{"compound": "Y4AuZn", "space_group": "P4/mmm, #123", "system": "+2.4% biaxial strain parallel to (001)", "method": "GGA-PBEsol", "electronic density of states near the Fermi level (within about 0.2 eV) [states/eV per atom]": 1.562, "energy difference ΔE with respect to the unstrained lattice [meV per atom]": 6.205, "average in-plane normal stress (+ tensile, − compressive) [GPa]": 1.594}
{"compound": "FeGe4S2Te3", "space_group": "Cm", "method": "SevenNet-l3i5 (machine-learned potential)", "GH [GPa]": 22.20, "Young's modulus E in the Hill approximation [GPa]": 53.56, "Hill-averaged Poisson ratio": 0.206, "polycrystalline longitudinal elastic wave velocity vl [km s⁻¹]": 3.197, "aggregate shear-wave velocity VS [km s⁻¹]": 1.945, "Debye temperature from elastic constants [K]": 226.8}
{"compound": "Fe3Co4Ga", "space_group": "P4/mmm, #123", "method": "GGA-PBEsol", "calculated electronic band gap [eV]": 0.00}
{"compound": "Rb2SnH5F", "space_group": "I4mm, #107", "method": "r²SCAN", "stiffness matrix element C13 [GPa]": 10.42, "stiffness matrix element C33 [GPa]": 23.58, "stiffness matrix element C44 [GPa]": 7.92, "Hill-averaged Poisson ratio": 0.298, "polycrystalline longitudinal elastic wave velocity vl [km s⁻¹]": 2.789, "aggregate shear-wave velocity VS [km s⁻¹]": 1.497}
{"compound": "ordered Sc0.2In0.4Ga0.4N", "space_group": "Imm2, #44", "method": "PET-OMAD-S (machine-learned potential)", "bulk elastic modulus [GPa]": 150}
{"compound": "Y2AuMg", "space_group": "Fm-3m, #225", "method": "PET-MAD-S 1.6 (machine-learned potential)", "polycrystalline longitudinal elastic wave velocity vl [km s⁻¹]": 3.630, "aggregate shear-wave velocity VS [km s⁻¹]": 1.831, "Debye temperature from elastic constants [K]": 210.9}
{"compound": "C8H12N4", "space_group": "P-1, #2", "system": "+1.2% axial strain in the [001] direction", "method": "r2SCAN+D3(BJ)", "average volume per atom [Å^3/atom]": 9.3, "experiment": "unstrained C8H12N4 (P-1): volume 9.86 Å³/atom (183 K, diffraction)"}
{"compound": "gold trichloride", "space_group": "P21/c, #14", "system": "under 8 GPa", "method": "r2SCAN+D3(BJ)", "average electron effective mass [m_e]": 1.48}
{"compound": "LaGe2BiO6", "space_group": "R-3m", "method": "r²SCAN", "D_calc [g/cm^3]": 5.273, "mean nearest-neighbour (NN) spacing [Å]": 2.009, "unit-cell parameter a [Å]": 6.373, "lattice parameter c [Å]": 15.82, "⟨d⟩ from the Ge site to its 3 NNs [Å]": 1.936}
{"compound": "LuY2Fe9", "space_group": "R-3m", "method": "r²SCAN", "total magnetic moment per atom [μB/atom]": 1.54}
{"compound": "V3IrN", "space_group": "Pm-3m, #221", "method": "r²SCAN", "average volume per atom [Å^3/atom]": 11.8}
{"compound": "LaAuS2", "space_group": "Pc", "method": "MACE-MPA-0+D3(BJ) (machine-learned potential)", "average volume per atom [Å^3/atom]": 26.6}
{"compound": "InAlSe3", "space_group": "Cmc21, #36", "method": "r2SCAN+D3(BJ)", "formation enthalpy [eV atom⁻¹]": -0.84}
{"compound": "MgSO", "space_group": "Imm2", "method": "evGW0@r2SCAN", "calculated minimum direct band gap [eV]": 4.172}
{"compound": "HfV2NiSi4", "space_group": "Pm, #6", "method": "GGA-PBEsol", "average volume per atom [Å^3/atom]": 13.6}
{"compound": "potassium pentaselenide", "space_group": "C2/m, #12", "method": "r²SCAN", "average volume per atom [Å^3/atom]": 29.2}
{"compound": "ZrTi2W", "space_group": "P4/mmm, #123", "method": "MS1", "electronic density of states near the Fermi level (within about 0.2 eV) [states/eV per atom]": 1.538, "mean Fermi speed [10⁵ m/s]": 2.933}
{"compound": "La2Cu2Cd", "space_group": "Immm, #71", "method": "r²SCAN", "electronic density of states near the Fermi level (within about 0.2 eV) [states/eV per atom]": 0.686}
{"compound": "Mg2HfZrCo2Ga2", "space_group": "P-4m2", "system": "on the lattice of Mg2HfZrRh2Ga2", "method": "PBEsol+SOC", "electronic density of states near the Fermi level (within about 0.2 eV) [states/eV per atom]": 0.749, "maximum site-projected spin moment [μB]": 0.823, "maximum on-site orbital magnetic moment (absolute value) [μB]": 0.075}
{"compound": "Ti3InO", "space_group": "Cmcm, #63", "method": "GGA-PBEsol", "formation enthalpy [eV atom⁻¹]": -1.26}
{"compound": "MgPb3Sn2Te6", "space_group": "P3m1, #156", "method": "PET-OMat-S (machine-learned potential)", "bulk elastic modulus [GPa]": 39}
{"compound": "ordered MoReS1.5Te2.5", "space_group": "P3m1, #156", "system": "under 1.5 GPa", "method": "r²SCAN", "electronic density of states near the Fermi level (within about 0.4 eV) [states/eV per atom]": 0.369, "spin polarization P close to the Fermi level [%]": 23.98, "maximum site-projected spin moment [μB]": 0.679}
{"compound": "KVN2", "space_group": "Fd-3m", "method": "r²SCAN", "GH [GPa]": 35.63, "Young's modulus E in the Hill approximation [GPa]": 96.76, "stiffness matrix element C11 [GPa]": 140.2, "stiffness matrix element C12 [GPa]": 100.0, "stiffness matrix element C44 [GPa]": 52.28}
{"compound": "wurtzite cadmium(II) oxide", "system": "relaxed from Cmc2_1", "method": "RPA@r2SCAN", "formation enthalpy [eV atom⁻¹]": -1.18, "experiment": "CdO (NaCl structure, Fm-3m): formation enthalpy -61 kcal/mol"}